DFT results

Cd$_3$Hg$_3$SSe$_5$ (P3m1, trigonal)
functional: LAK
remark: doubtful: it includes the strain energy of another functional's geometry
formation energy: -0.45 eV per atom

YAg$_2$AlH$_8$ (I$\bar{4}$, tetragonal)
functional: DFT-PBEsol
electron effective mass: 0.34 electron masses

Mo$_2$SSe$_3$, ultrathin sheet, biaxially strained in plane by -1.6%
functional: DFT-r2SCAN
remark: doubtful
electron affinity: 4.05 eV

A15 Nb$_3$Sb
functional: DFT-PBE
volume: 18.7 Å³ per atom
measured: volume 18.19 Å³/atom (diffraction)

titanium orthosilicate (Cmmm, orthorhombic)
functional: MACE-MPA-0 (machine-learned potential)
remark: without LO-TO splitting
highest zone-center phonon: 833 cm⁻¹

ScBAl$_2$N$_4$ (Pm, monoclinic)
functional: PW91
volume: 10.2 Å³ per atom

tausonite (strontium titanium trioxide), P = 16 GPa
functional: DFT-PBEsol
static dielectric constant: 132.3
measured: SrTiO3 (cubic, Pm-3m) at ambient pressure: static permittivity 300

Ru$_2$PS$_2$Br (P2$_1$, monoclinic)
functional: DFT (LDA)
formation energy: -0.61 eV per atom